Calculated properties

When NiAs-type NiTe is calculated with PBE, the volume is 19 Å^3/atom. Experiment gives it a volume of 18.45 Å³/atom (diffraction). When cubic Ag3 Mg4 Ni1 Sb4 in P-43m, #215 is calculated with PBEsol, the K_0 is 72 GPa. We ran PET-OMAD-S (machine-learned potential) on MgZn2Se3 in I-4m2 and found that its stiffness matrix element C44 is 28.29 GPa, its ν (Hill average) is 0.329, its polycrystalline longitudinal sound velocity is 4.295 km/s, its S-wave velocity of the polycrystalline material is 2.170 km/s and its Debye temperature from elastic wave velocities is 252.5 K. When hexagonal diamond Si in P6_3/mmc, #194 ((10-10)-plane biaxial strain: +1.5%) is calculated with WC, the strain energy E_s is 5.856 meV atom⁻¹ and the ⟨σ_∥⟩ (tension positive) is 3.009 GPa.